Computed values

crystal & symmetry & case & theory & volume [Å³ per atom] & experiment \\
\hline
L12 MgAg$_3$ & - & - & r2SCAN & 17.4 & volume = 17.34 Å³/atom (diffraction) \\
CdZn2As2 & I41/acd & - & r2SCAN+rVV10 & 21.8 & - \\
strontium gallium silicide (SrGa$_2$Si$_4$) & Cmc2$_1$, no. 36 & - & r2SCAN & 20.6 & - \\
MgTeS3 & R3c & - & r2SCAN+rVV10 & 22.6 & - \\
(PH$_4$)Cl·3HF & P1, no. 1 & - & r2SCAN+rVV10 & 10.8 & - \\
andalusite (Al$_2$SiO$_5$) & - & - & r2SCAN & 10.7 & volume = 10.69 Å³/atom (diffraction) \\
rubidium copper palladium sulfide (Rb$_2$CuPd$_2$S$_4$) & Fmmm, no. 69 & - & r2SCAN+rVV10 & 23.9 & - \\
magnesium vanadium oxide (Mg$_3$VO$_4$) & Pm$\bar{3}$m, no. 221 & - & r2SCAN+U & 9.6 & - \\
KBa6Nb3O13 & P4mm & - & r2SCAN & 16.4 & - \\
Co3GeSi5 & P3m1 & - & PBEsol & 12.8 & - \\
FeNiGe$_2$P$_6$ & C2, no. 5 & - & r2SCAN & 15.7 & - \\
lanthanum molybdenum oxide (LaMoO$_4$) & C2/c, no. 15 & - & r2SCAN+U & 13.8 & - \\
bcc SF$_6$ & Im$\bar{3}$m, no. 229 & - & optB86b-vdW & 14.1 & SF6 (C2/m): volume = 12.64 Å³/atom (diffraction) \\
MgAl2S4 & Imma & - & PBEsol & 18.4 & MgAl2S4 (Pnma): volume = 19.10 Å³/atom (diffraction) \\
Ca2W3O8 & Cm & - & r2SCAN+U & 12.6 & - \\
LiMoOCl$_2$F$_3$ & P$\bar{1}$, no. 2 & - & rev-vdW-DF2 & 17.7 & - \\
magnesium tungsten oxide (Mg$_4$W$_2$O$_9$) & C2/c, no. 15 & - & r2SCAN+U & 10.7 & - \\
barium bismuth thorium oxide (Ba$_4$Bi$_3$ThO$_{12}$) & R$\bar{3}$, no. 148 & no spin & r2SCAN+rVV10 & 16.9 & - \\
PbBiO$_2$I & Cmcm, no. 63 & - & HSE06 & 22.8 & - \\
magnesium scandium oxide (MgSc$_5$O$_8$) & R$\bar{3}$m, no. 166 & - & r2SCAN & 12.1 & - \\
ScZr$_2$B$_4$N & R3m, no. 160 & - & r2SCAN & 10.6 & - \\
sodium manganese oxide (Na$_2$MnO$_2$) & Immm, no. 71 & - & r2SCAN & 12.9 & - \\
MgGeAs2 & I-42d & - & r2SCAN & 24.6 & - \\
cesium gallium antimonide (Cs$_2$GaSb$_2$) & Pnma, no. 62 & - & r2SCAN+rVV10 & 41.8 & volume = 42.14 Å³/atom (diffraction) \\